Simulation summary

Crystal, Space group, Theory, Cell volume per atom [Å3/atom], experiment
paraelectric SbSI, Pnma, GGA-PBE, 34, volume = 29.73 Å³/atom (diffraction)
CaC2-type LuC2, -, rev-vdW-DF2, 13, -
CsSmGeSe4, P212121, BLYP, 36, "volume = 31.04 Å³/atom (298 K, diffraction)"
MgAgAs-type PdErSb, -, GGA-PBEsol, 22, -
B2 RuSc, -, rev-vdW-DF2, 16, volume = 16.43 Å³/atom (diffraction)
WCeO4Cl, Pc, GGA-PBEsol, 15, "volume = 15.78 Å³/atom (298 K, diffraction)"
tetragonal TlS, I4/mcm, rVV10, 27, volume = 25.76 Å³/atom (diffraction)
NbBiO4, Pnna, revPBE+D3, 14, volume = 13.83 Å³/atom (diffraction)
antifluorite K2Te, -, B3LYP, 47, volume = 46.50 Å³/atom (diffraction)
Pd2EuSi2, I4/mmm, RPBE, 18, -
monoclinic KClO3, P21/m, HSE, 18, volume = 17.05 Å³/atom (diffraction)
Ta2SrO6, Pnma, vdW-DF-cx, 13, volume = 13.12 Å³/atom (diffraction)